Simulation summary

formula & space group & case & theory & remark & result & lab value \\
\hline
PbAlBHfSe6 & R3 & - & r2SCAN & - & average electronic part of the relative permittivity 8.188; static refractive index n(0) averaged over directions 2.861 & - \\
BaPbMo₂O₈ & I4̄ & - & PBEsol & - & average electronic part of the relative permittivity 4.478; static refractive index n(0) averaged over directions 2.116; Δn (ne − no) -0.048 & - \\
AgHBrI & Pm & - & LDA & - & average electronic part of the relative permittivity 4.675; static refractive index n(0) averaged over directions 2.162 & - \\
Ba₂HfZrN₄ & I4̄ & - & r2SCAN & - & average electronic part of the relative permittivity 6.047; static refractive index n(0) averaged over directions 2.459; Δn (ne − no) -0.115 & - \\
RbSrCaO6I & R3 & - & PBEsol & - & average electronic part of the relative permittivity 3.272; static refractive index n(0) averaged over directions 1.809 & - \\
ScInZnSe₃ & Cmcm & -1% biaxial strain in the (010) plane & PBEsol & doubtful & average electronic part of the relative permittivity 11.44; static refractive index n(0) averaged over directions 3.382 & - \\
Ba₂BiI & R3̄m & - & PBEsol & doubtful & average electronic part of the relative permittivity 7.956; static refractive index n(0) averaged over directions 2.821 & - \\
SiO₂ (silicon dioxide) & C2 & - & EV93 & - & average electronic part of the relative permittivity 2.011; static refractive index n(0) averaged over directions 1.418 & SiO2 (amorphous): electronic permittivity = 2.15 (high-frequency dielectric constant); SiO2 (quartz, P3121): refractive index = 1.544 (optical frequencies) \\
Ba2InBiO6 & R-3 & - & PBEsol & doubtful & average electronic part of the relative permittivity 6.540; static refractive index n(0) averaged over directions 2.557 & - \\
Sr₄Sb₂O & I4mm & - & r2SCAN+D3(BJ)-ATM & - & average electronic part of the relative permittivity 7.157; static refractive index n(0) averaged over directions 2.675 & - \\
BaCa₂Br₆ & P3̄1m & - & PBEsol & - & average electronic part of the relative permittivity 3.162; static refractive index n(0) averaged over directions 1.778; Δn (ne − no) -0.020 & - \\
GaAlP₂ & C2/m & - & PBEsol & doubtful & average electronic part of the relative permittivity 12.05; static refractive index n(0) averaged over directions 3.471 & - \\
PbZnSeTe & Cc & - & AK13 & - & average electronic part of the relative permittivity 9.986; static refractive index n(0) averaged over directions 3.160 & - \\
InGaSSe₂ & Cc & - & r2SCAN+D4 & - & average electronic part of the relative permittivity 5.005; static refractive index n(0) averaged over directions 2.237 & - \\
Rb2LuGaCl6 & R-3 & - & r2SCAN & - & average electronic part of the relative permittivity 2.954; static refractive index n(0) averaged over directions 1.719; Δn (ne − no) -0.029 & - \\
ZnGePAs & Cc & - & PBEsol & doubtful & average electronic part of the relative permittivity 14.19; static refractive index n(0) averaged over directions 3.767 & - \\
Sr₅Mg₃Ge₄ & P4̄3m & - & PBEsol & doubtful & average electronic part of the relative permittivity 14.83; static refractive index n(0) averaged over directions 3.850 & - \\
Ba2AsCl & R-3m & - & PBEsol & doubtful & average electronic part of the relative permittivity 6.363; static refractive index n(0) averaged over directions 2.522 & - \\
C₆N₆O₃ & P6₃/m & - & r2SCAN & - & average electronic part of the relative permittivity 3.040; static refractive index n(0) averaged over directions 1.744; Δn (ne − no) -0.528 & - \\
Pb₂ZrTiO₆ (PZT 50/50) & Pm & - & r2SCAN & - & average electronic part of the relative permittivity 4.743; static refractive index n(0) averaged over directions 2.178 & PbZr0.5Ti0.5O3 (alloy, P4mm): refractive index = 2.54 (film, ellipsometry at 633 nm); PbZr0.5Ti0.5O3 (perovskite, P4mm): electronic permittivity = 5.64 (film, spectroscopic ellipsometry) \\
PbTa₂O₆ (lead metatantalate) & P4/mmm & +2.25% uniaxial strain along [001] & HLE16 & - & average electronic part of the relative permittivity 5.908; static refractive index n(0) averaged over directions 2.431; Δn (ne − no) -0.047 & - \\
Na6AsPS8 & Pm & - & r2SCAN & - & average electronic part of the relative permittivity 3.209; static refractive index n(0) averaged over directions 1.791 & - \\
GaAlSe3 & Cc & on the lattice of GaAlS3 & PBEsol & - & average electronic part of the relative permittivity 8.249; static refractive index n(0) averaged over directions 2.872 & - \\
monoclinic fergusonite lutetium niobate & - & +0.8% uniaxial strain along [100] & r2SCAN+D3(BJ)-ATM & - & average electronic part of the relative permittivity 4.610; static refractive index n(0) averaged over directions 2.147 & - \\
BiSbO₃ & Pna2₁ & - & PBEsol & - & average electronic part of the relative permittivity 5.702; static refractive index n(0) averaged over directions 2.388 & - \\
RbMg₄SbBi₂ & P4/mmm & - & r2SCAN & doubtful: two programs disagree under PBEsol & average electronic part of the relative permittivity 8.667; static refractive index n(0) averaged over directions 2.944 & - \\
tetragonal strontium titanium oxide & - & +2% uniaxial strain along [100], other dimensions held & r2SCAN+D3(BJ) & - & average electronic part of the relative permittivity 5.676; static refractive index n(0) averaged over directions 2.382 & unstrained SrTiO3 (perovskite, Pm-3m): electronic permittivity = 5.2; unstrained SrTiO3 (phase not stated): refractive index = 2.38 (4.2 to 300 K) \\
Na2H4O2BrI & Pmm2 & - & PBEsol & - & average electronic part of the relative permittivity 2.779; static refractive index n(0) averaged over directions 1.667 & - \\
BeHgZnSe₃ & Imm2 & - & PBEsol & doubtful & average electronic part of the relative permittivity 8.760; κl,avg (300 K) 2.480 W/m-K; isotopically pure lattice thermal conductivity κ_pure at 300 K, averaged over x, y and z 2.534 W/m-K; static refractive index n(0) averaged over directions 2.960 & - \\
Ag₂GaBSSe₃ & P1 & - & r2SCAN+D3(BJ)-ATM & - & average electronic part of the relative permittivity 7.631; static refractive index n(0) averaged over directions 2.763 & - \\
Al₃GaC₂O₂ & Fmm2 & +1.6% uniaxial strain along [010] & PBEsol & doubtful & average electronic part of the relative permittivity 5.901; static refractive index n(0) averaged over directions 2.429 & - \\
KAlSbH & R3m & - & PBEsol & - & average electronic part of the relative permittivity 6.990; static refractive index n(0) averaged over directions 2.644; Δn (ne − no) -0.686 & - \\